First-principles data

- Ta₂PdAl₃ (P6₃/mmc): r2SCAN energy of formation -0.6 eV/atom
- CaRuBN (P4/nmm), C substituting for N, 1 out of 8: r2SCAN substitution energy 3.5 eV
- zero-dimensional perovskite Cs4PbBr6 (R-3c), Cu substituting for Pb, 1 in 4: r2SCAN lattice constant a 13.80 Å, lattice constant c 17.42 Å, mean distance from the doped site to its 6 nearest neighbours 2.746 Å, change in volume per atom -1.041 %
- NaCd4P3 (R-3m): r2SCAN volume 23 Å³/atom
- Ti₂W₂C₃ (R3m): HISS density of states within about 0.4 eV of the Fermi level 0.267 states/eV per atom
- TiRuRhAl (F4̄3m), Ga substituting for Al, 1 out of 8: r²SCAN+SOC density of states within about 0.4 eV of the Fermi level 0.135 states/eV per atom
- Zn₅S₂SeTe₂ (I4̄m2), neutral Se self-interstitial, simulation box of 30 atoms: DD-PBE0 theoretical widest gap near the Fermi level 2.091 eV, theoretical gap between filled and empty levels 2.091 eV
- MnNi₄Ge (100) surface (C2/m), film thickness 7.5 Å: r2SCAN work function 4.3 eV
- IrGe₄ (001) surface (Ccce), film thickness 11.4 Å: HSEsol work function 4.5 eV
- Ca₄IrO₆ (R3̄c), Hf substituting for Ca (6-fold site), 1 out of 16: MACE-MPA-0 (machine-learned potential) substitution energy -2.4 eV
- La4Ti3O12 (R-3), Sn substituting for Ti (site 2 of 2), 1 in 6: RS-DDH theoretical widest gap near the Fermi level 4.890 eV, theoretical gap between filled and empty levels 4.890 eV; vs experiment: undoped La4Ti3O12 (R-3): band gap = 3.95 eV (powder, diffuse reflectance onset)
- open-framework silicon (Si24), Nb on a lattice site (site 2 of 3), 1 out of 36: MS-B86bl net spin moment of the cell 0.999 μB, largest spin moment on one atom 0.635 μB
- ordered Mg₀.₅Zn₀.₅S (P4̄m2), In substituting for Mg, 1 out of 8: r2SCAN substitution energy 3.2 eV
- IrCo7Ni2 (C2/m): PBEsol+SOC net moment 1.3 μB/atom
- SrPt₂GaAl (I4̄m2): HSE06 density of states within about 0.4 eV of the Fermi level 0.379 states/eV per atom
- MgCd₂Se₃ (101̄0) surface (P3̄m1), film thickness 6.8 Å: r2SCAN surface energy 0.7 J/m2
- Y₂Sc₂CSn₂ (I4/mmm): PBEsol volume 22 Å³/atom
- Ba₂CaAu (R3m): SOGGA density of states within about 0.2 eV of the Fermi level 1.192 states/eV per atom, mean Fermi velocity 2.176 10⁵ m/s
- La₂Pd₃TiGe₄ (C222), Pt substituting for Pd (5-fold site), 1 out of 9: optB88-vdW density of states within about 0.4 eV of the Fermi level 0.514 states/eV per atom
- KIrS₂ (R3̄m), neutral missing K atom, 28-atom supercell, referenced to the pure elements: AM05 (remark: doubtful: it includes the strain energy of another functional's geometry) defect formation energy 1.5 eV
- Cu2CoCrO4 (C2/m): HSE06 theoretical widest gap near the Fermi level 2.616 eV, theoretical gap between filled and empty levels 2.616 eV, largest spin moment on one atom 2.577 μB
- Sc₂Rh₄InAl (P4/mmm): r2SCAN density of states within about 0.4 eV of the Fermi level 0.262 states/eV per atom
- Na₂LiRhCl₆ (R3), neutral missing Na atom (site 1 of 2), simulation box of 30 atoms: HSE06 theoretical widest gap near the Fermi level 1.731 eV, theoretical gap between filled and empty levels 0.520 eV, net spin moment of the cell 1 μB, largest spin moment on one atom 0.700 μB
- Ir₇Zn (Fm3̄m), neutral Zn-on-Ir antisite defect (next to 12 Ir), supercell of 32 atoms, under iridium-rich conditions: SCAN+rVV10 (remark: doubtful: it includes the strain energy of another functional's geometry) defect formation energy 0.5 eV
- NaVF4 (P21/c), (001) surface, 7.3 Å film: HISS (remark: doubtful: it includes the strain energy of another functional's geometry) surface energy 0.5 J/m2
- PtCuPS₂ (Cmc2₁), neutral missing S atom (next to 2 Cu and 2 Pt), 30-atom supercell, referenced to the pure elements: GAM (remark: doubtful: it includes the strain energy of another functional's geometry) defect formation energy 1.0 eV
- Zr₆C₃O₂ (C2/m): r2SCAN bulk modulus 192 GPa
- CaFe₂SiP (100) surface (I4mm), film thickness 7.7 Å: PBEsol+DMFT largest lasting moment of a d shell in the paramagnet 1.478 μB, largest instantaneous moment of a d shell 2.066 μB, mass enhancement of the quasiparticles 2.856
- In₂Ga₃Al₂Sb₇ (Imm2), neutral missing Ga atom (site 1 of 3), simulation box of 28 atoms: PBEsol theoretical gap between filled and empty levels 0.000 eV
- Au3Bi5Sb (P31m), (10-10) surface, 5.9 Å film: vdW-DF-cx (remark: doubtful) work function 4.0 eV
- MoRh4Pt4 (I4/mmm), (100) surface, 12.2 Å film: r²SCAN+SOC density of states within about 0.2 eV of the Fermi level 1.187 states/eV per atom
- TaRh₂Al, (110)-oriented film, slab thickness of about 10 Å: r2SCAN work function 4.7 eV